Calculated properties

Formula; Space group; Functional; Result; measured
KZr2F8; C2/m, #12; r²SCAN; "Zr–F nearest-neighbor distance 2.15 Å; K–F nearest-neighbor distance 2.69 Å"; -
CuGaCOCl4; P-1, #2; r2SCAN+rVV10; "carbon 2p occupation number per atom 2.1; barycentre of the filled part of the C 2p band referenced to the valence band edge Ev -5.88 eV; oxygen 2p occupation number per atom 4.3; barycentre of the filled part of the O 2p band referenced to the valence band edge Ev -6.29 eV; chlorine 3p occupation number per atom 5.4; barycentre of the filled part of the Cl 3p band referenced to the valence band edge Ev -2.78 eV"; -
lithium europium tetraphosphate; C2/c, #15; r²SCAN; "rigidity modulus 32.2 GPa; elastic modulus 81.2 GPa; Poisson's ratio 0.26; crystallographic density Dx 3.49 g cm⁻³; hydrostatic bulk modulus 55.0 GPa; A^U 1.2"; -
Fe3InSn5; P6/mmm; r²SCAN; density of electronic states at εF 0.36 per eV per atom; -
K3OBr; P4/mbm, #127; r2SCAN+rVV10; "average Bader charge of K 0.79 e; average Bader charge of O -1.52 e; average Bader charge of Br -0.85 e"; -
C3H5NO; P21/c; r2SCAN+rVV10; cell volume per atom 9.3 A^3/atom; volume 9.04 Å³/atom (diffraction)
La2Pt4AlGe3; P-4m2, #115; r²SCAN; "hyperbolic window width 0.00 eV; average imaginary part of the interband relative permittivity (800–2500 nm) 33"; -
Na3Ag4F8; C2/m; r²SCAN; "average Bader volume per Na atom 8.2 Å^3; average Bader volume per Ag atom 17.5 Å^3; average Bader volume per F atom 14.8 Å^3"; -
Rb2Ni(CO3)2; R-3m, #166; r2SCAN+U; computed band gap 3.16 eV; -
BaAu2ZnIn; I-4m2, #119; r²SCAN; "unscreened Drude plasma energy 5.12 eV; minimum unscreened plasma energy over polarizations 3.96 eV; lowest plasmon frequency 8.17 eV; negative of the ratio of the real to the imaginary part of the permittivity at 633 nm 0.53; percentage of solar radiation absorbed by an opaque slab 33 %; daylight transmittance of a 10 nm film 30 %"; -
wolframite-type MgMoO4; P2/c; r2SCAN shifted to the HSE06 gap; "optical absorption edge at 1 μm⁻¹ (direct transitions only) 3.96 eV; computed absorption onset energy minus bandgap 0.02 eV; optical absorption edge at 10 μm⁻¹ (direct transitions only) 4.29 eV; optical absorption coefficient for vertical transitions at a wavelength of 589 nm 0.00 per μm; ideal solar cell efficiency η (thickness L = 0.5 μm, direct absorption) 0.0 %"; -
CaIr2Ge4; Pnma, #62; r²SCAN; density of electronic states at εF 0.28 per eV per atom; -
Ni2PtCu2Zn2; C2/m; r²SCAN; average imaginary part of the interband relative permittivity (800–2500 nm) 40; -
ordered Hf2Ga0.5Al0.5; P4/mcc, #124; r²SCAN; "absorptive part of the interband relative permittivity at 0.5 eV 54; absorptive part of the interband relative permittivity at 0.75 eV 32; absorptive part of the interband relative permittivity at 1 eV 23; absorptive part of the interband relative permittivity at 1.25 eV 20; absorptive part of the interband relative permittivity at 1.5 eV 15; absorptive part of the interband relative permittivity at 2 eV 13"; -
Fe3Co2Ga3; R3m, #160; r²SCAN; "iron 3d density of states at the Fermi energy per eV per iron atom 0.63; cobalt 3d density of states at the Fermi energy per eV per cobalt atom 0.69; gallium 4s density of states at the Fermi energy per eV per gallium atom 0.034; gallium 4p density of states at the Fermi energy per eV per gallium atom 0.18"; -
BaZnCoF6; C2/c; r2SCAN+U; "stiffness coefficient c11 97.2 GPa; stiffness coefficient c12 59.5 GPa; stiffness coefficient c13 50.3 GPa; stiffness coefficient c22 99.8 GPa; stiffness coefficient c23 51.0 GPa; stiffness coefficient c33 80.6 GPa"; -
CoNi6Rh2; C2/m, #12; r²SCAN; cell volume per atom 11.4 A^3/atom; -
C13H13BrN2O3; P-1, #2; r2SCAN+rVV10; "average Bader charge of C 0.31 e; average Bader charge of H 0.10 e; average Bader charge of O -1.18 e; average Bader charge of N -0.85 e; average Bader charge of Br -0.09 e"; -
C12H9N5PtS2; P-1, #2; r2SCAN+rVV10; ΔEf 0.04 eV atom⁻¹; -
TaPd5Al4; P4/mmm, #123; r²SCAN; "rigidity modulus 60.2 GPa; elastic modulus 163 GPa; Poisson's ratio 0.35; crystallographic density Dx 9.37 g cm⁻³; hydrostatic bulk modulus 183 GPa; A^U 1.9"; -
LaNb2N3; Immm, #71; r²SCAN; "stiffness coefficient c11 323 GPa; stiffness coefficient c12 88.9 GPa; stiffness coefficient c13 146 GPa; stiffness coefficient c22 544 GPa; stiffness coefficient c23 167 GPa; stiffness coefficient c33 442 GPa"; -
La2Pt4InSi3; P-4m2, #115; r²SCAN; "magnitude of CQ(In) 177 MHz; highest nuclear quadrupole resonance frequency of indium 29.5 MHz"; -
La7Pt5; C2/m, #12; r²SCAN; "ratio of absorption cross-section to particle volume for a small sphere suspended in water at wavelengths of 400 to 700 nm 27 μm²/μm³; ratio of absorption cross-section to particle volume for a small sphere suspended in water at wavelengths of 700 to 1350 nm 5.6 μm²/μm³"; -
La2Pt5Cu5; Pmmm, #47; r²SCAN; "reflectance at a wavelength of 450 nm 56 %; reflectance at a wavelength of 550 nm 61 %; reflectance at a wavelength of 633 nm 62 %; reflectance at a wavelength of 650 nm 62 %"; -
Rh3GaAl2; P4/mmm, #123; r²SCAN; density of electronic states at εF 0.24 per eV per atom; -
Sc3CoNi; Pmmn, #59; r²SCAN; worst-axis ρ0λ 108 ×10⁻¹⁶ Ω m²; -
Au5Sb; C2/m, #12; r²SCAN; "absorptive part of the interband relative permittivity at 0.5 eV 67; absorptive part of the interband relative permittivity at 0.75 eV 52; absorptive part of the interband relative permittivity at 1 eV 37; absorptive part of the interband relative permittivity at 1.25 eV 30; absorptive part of the interband relative permittivity at 1.5 eV 28; absorptive part of the interband relative permittivity at 2 eV 21"; -
La5Mg4Ag; P4/mmm; r²SCAN; "La–Ag nearest-neighbor distance 3.33 Å; La–Mg nearest-neighbor distance 3.41 Å"; -
Hf2AgIn3; P4/mmm; r²SCAN; DOS at EF with SOC 0.48 per eV per atom; -
LaTa7O19; P-6c2; r²SCAN; "electron effective mass mn* (density of states) 5.7 mₑ; effective density of states in the conduction band at 300 K 3.4e+20 per cm³; energy difference between the first and second conduction bands 0.00 eV; effective mass (holes) 10 mₑ; hole DOS effective mass 9.3 mₑ; effective density of states in the valence band at 300 K 7.1e+20 per cm³"; -
YPd5Sn; P4/mmm, #123; r²SCAN; DOS at EF with SOC 0.18 per eV per atom; -
Ti2Au3; P4/nmm, #129; r²SCAN; "ωp 2.49 eV; √⟨v_F²⟩ 3.09 ×10⁵ m/s; resistivity–mean free path product (ρλ) 26.6 ×10⁻¹⁶ Ω m²; lowest Drude plasma frequency 1.01 eV; maximum plasma frequency 2.97 eV; ρλ along the most favorable axis 19.0 ×10⁻¹⁶ Ω m²"; -